Simulation summary

Bi2Te3 in R-3m, No. 166, two-dimensional (2D) nanosheet, 3 layers thick / HSE06+D3(BJ) / theoretical band-gap energy: 0.8 eV [experimental value: Bi2Te3 (rhombohedral tetradymite, R-3m): band gap 0.14 eV (film, 10 layers, 300 K, ARPES)]
RuSeTe(100) slab in Pmn2_1, No. 31, 3.9 Å thick layer / hybrid DFT (HSE06) / theoretical band-gap energy: 0.0 eV
wurtzite InN(10-10) slab in P6_3mc, No. 186, 6.1 Å thick layer / hybrid DFT (HSE06) / theoretical band-gap energy: 1.3 eV [experimental value: bulk InN (wurtzite, P63mc): band gap 0.7 eV (298 K, approximate)]
CoAl2, (001) slab, ~8 Å thick, outermost Al replaced by Ru / DFT-PBEsol / theoretical band-gap energy: 0.0 eV